With DFT (r2SCAN), we obtain for monoclinic As2 Ba1 Ir2 in #15 a cell volume per atom of 22.3 Å³ per atom.
With DFT (r2SCAN), we obtain for cubic Co1 Ga1 Ir1 V1 in #216 a cell volume per atom of 13.0 Å³ per atom.
With DFT (r2SCAN), we obtain for trigonal Cr1 O6 Se1 Tl1 in #149 a cell volume per atom of 11.3 Å³ per atom.
Calculations on orthorhombic Ni1 Pt1 in #47 with DFT (r2SCAN) yield a cell volume per atom of 13.2 Å³ per atom.
With DFT (r2SCAN), we obtain for orthorhombic Pd4 Ru1 Zn5 in #47 a cell volume per atom of 13.8 Å³ per atom.
Calculations on SbICl8 in P41 with r2SCAN+rVV10 yield a cell volume per atom of 28.6 Å³ per atom. In experiments on it, the volume is 29.48 Å³/atom (diffraction).
With DFT (r2SCAN), we obtain for monoclinic Al11 La1 Ru1 in #12 a cell volume per atom of 17.1 Å³ per atom.
Calculations on LaMg2CrH8 in P-3m1 with DFT (r2SCAN) yield a cell volume per atom of 9.5 Å³ per atom.
With DFT (r2SCAN), we obtain for NaBaIrF6 in P312 a cell volume per atom of 16.9 Å³ per atom.
With r2SCAN+rVV10, we obtain for rhombohedral Ag1 Cl12 Cs4 Sb2 in #166 a cell volume per atom of 30.2 Å³ per atom.
With DFT (r2SCAN), we obtain for orthorhombic Ag2 La5 Ru1 in #55 a cell volume per atom of 29.9 Å³ per atom.
Calculations on orthorhombic Al3 Au3 La1 in #59 with DFT (r2SCAN) yield a cell volume per atom of 19.5 Å³ per atom.
Calculations on Rb5AgP2 in P63/mmc with r2SCAN+rVV10 yield a cell volume per atom of 35.9 Å³ per atom.
With r2SCAN+U+rVV10, we obtain for monoclinic Cl1 I5 Mn2 in #6 a cell volume per atom of 34.0 Å³ per atom.
Calculations on tetragonal Pt7 Si2 Sn1 in #139 with DFT (r2SCAN) yield a cell volume per atom of 15.8 Å³ per atom.
With DFT (r2SCAN), we obtain for monoclinic Ga3 Ir1 Sc3 in #12 a cell volume per atom of 18.8 Å³ per atom.
Calculations on TiPtCuAl in F-43m with DFT (r2SCAN) yield a cell volume per atom of 14.3 Å³ per atom.
Calculations on cubic Ga1 Mg1 Sr2 in #225 with DFT (r2SCAN) yield a cell volume per atom of 32.2 Å³ per atom.
With DFT (r2SCAN), we obtain for tetragonal Mg1 Sc4 Y1 in #123 a cell volume per atom of 25.9 Å³ per atom.
Calculations on tetragonal Au1 Rh1 Sc2 in #123 with DFT (r2SCAN) yield a cell volume per atom of 18.0 Å³ per atom.
Calculations on triclinic Fe3 Mn1 O24 P6 V2 in #1 with r2SCAN+U yield a cell volume per atom of 11.9 Å³ per atom.
With r2SCAN+rVV10, we obtain for GeP in Cmc21 a cell volume per atom of 22.0 Å³ per atom. In experiments on GeP (C2/m), the volume is 20.75 Å³/atom (90 K, diffraction).
Calculations on triclinic Cl6 Ga2 Hg1 In2 in #2 with r2SCAN+rVV10 yield a cell volume per atom of 28.6 Å³ per atom.
Calculations on trigonal Ca1 La1 Pt2 Si2 in #164 with DFT (r2SCAN) yield a cell volume per atom of 21.7 Å³ per atom.